B2 NiAl (space group Pm-3m), (101) surface, 12.2 Å film
functional: DFT-PBE
remark: doubtful: it includes the strain energy of another functional's geometry
surface energy per unit area: 1.53 J/m2

magnesium metagermanate ilmenite
functional: HSE06@PBE
calculated minimum direct energy gap: 6.134 eV
lab value: MgGeO3 (Pbca): optical gap = 5.68 eV (polycrystal, 295 K, diffuse reflectance)

Fe3Ge2 (space group P-6m2)
functional: DFT-PBEsol
length of lattice vector a: 3.940 Å
c-axis lattice parameter: 4.829 Å
calculated density: 8.000 g cm⁻³
average distance from each atom to its closest neighbor: 2.345 Å
minimum nearest-neighbour distance: 2.275 Å

rhombohedral CdZnAsCl (space group R3m), neutral missing Zn atom (VZn), 28-atom cell
functional: DFT (LDA)
total spin moment m_s of the cell: 0.002 μB
largest local spin magnetic moment μ_spin: 0.000 μB

trigonal InGaN2(11-20) surface (space group P3m1), 10.1 Å film
functional: HSE06@PBE
E_vac − E_VBM: 6.08 eV

indium(I) iodide, film with its surfaces parallel to the (010) planes, about 12 Å thick, with Tl for the outermost In
functional: DFT-PBEsol
E_vac − E_VBM: 4.18 eV

vanadium dioxide(R), (001) face, 4.2 Å film
functional: AM05
work function: 4.64 eV
lab value: VO2 (P21/c): work function = 4.81 eV

zinc-blende cadmium telluride, neutral Cd on the Te site (CdTe), 32-atom cell
functional: DFT (LDA)
remark: doubtful: the moment doesn't fit the electron count, so bands are partly filled on this k-mesh
total spin moment m_s of the cell: 0.600 μB
largest local spin magnetic moment μ_spin: 0.046 μB

trigonal Cd4SSe3 (space group P3m1), Bi substitutional on Se (BiSe) (site 2 of 3), 1 in 12
functional: DFT (r2SCAN)
remark: doubtful: the moment doesn't fit the electron count, so bands are partly filled on this k-mesh
total spin moment m_s of the cell: 0.782 μB
largest local spin magnetic moment μ_spin: 0.243 μB

PtCu3 (space group Pm-3m), Zn substituting for Pt, 1 in 8
functional: DFT-PBE
DOS within ~0.4 eV of E_F: 0.348 states/eV per atom

rhombohedral PtCuAl4 (space group R-3m), Cd substitutional on Al (CdAl) (4-fold site), 1 in 16
functional: DFT (r2SCAN)
DOS within ~0.4 eV of E_F: 0.335 states/eV per atom

PdAl, film with its surfaces parallel to the (001) planes, about 7 Å thick, with Ge for the outermost Al
functional: DFT-PBE
DOS within ~0.2 eV of E_F: 0.333 states/eV per atom

ferroelectric lithium tantalate(11-20) surface (space group R3c), 5.1 Å film
functional: DFT-PBEsol
average distance from each atom to its closest neighbor: 1.865 Å
z_max − z_min of the slab's atomic positions: 4.775 Å
minimum nearest-neighbour distance: 1.809 Å

In4SeS3 (space group Pm), N substituting for Se, 1 in 4
functional: DFT-PBEsol
remark: doubtful: it relaxed to a cell whose proportions differ from the given one's by over 8%
substitution energy: 2.70 eV

tetragonal Sr2TiNbO6 (space group P4/mmm), As substitutional on O (AsO) (next to 2 Ti), 8.33% As
functional: DFT-PBE
DOS within ~0.4 eV of E_F: 0.173 states/eV per atom

trigonal GeSiCSn(11-20) surface (space group P3m1), 3.7 Å film
functional: DFT-PBEsol
average distance from each atom to its closest neighbor: 1.996 Å
z_max − z_min of the slab's atomic positions: 2.922 Å
minimum nearest-neighbour distance: 1.776 Å

tetragonal IrPd2NiGe2(001) surface (space group P-4m2), 12.9 Å film
functional: DFT-PBE
average distance from each atom to its closest neighbor: 2.497 Å
z_max − z_min of the slab's atomic positions: 10.71 Å
minimum nearest-neighbour distance: 2.447 Å

orthorhombic ZrGeTe4 (space group Cmc21)
functional: DFT (r2SCAN)
calculated max. energy gap near E_F: 0.594 eV
calculated E_LUMO − E_HOMO: 0.594 eV
lab value: band gap = 0.5 eV (photoresponse onset)

BaRh2 (space group Fd-3m), Rb substituting for Ba, 1 in 8
functional: DFT-PBEsol
substitution energy: 2.54 eV

L12 LaPd3 (space group Pm-3m)
functional: DFT-PBE
average band velocity magnitude at E_F: 7.433 10⁵ m/s

tetragonal TiCoNiSi6 (space group I4mm)
functional: SevenNet-0 (machine-learned potential)
C44: 52.24 GPa

TiO2 (space group P3221), (10-11) surface, 7.8 Å film
functional: hybrid DFT (HSE06)
E_vac − E_VBM: 8.96 eV
lab value: TiO2 (anatase, I41/amd): ionisation energy = 7.3 eV (valence band maximum relative to vacuum)

hexagonal HfZrN2 (space group P-6m2), neutral missing N atom (VN), 36-atom cell
functional: DFT-PBEsol
average outward relaxation of the first-neighbor shell around the defect: 0.035 Å
largest displacement of a host atom: 0.087 Å

rhombohedral SrHfC3N6 (space group R3), La substitutional on Sr (LaSr), 1 in 4
functional: DFT-PBEsol
substitution energy: 0.95 eV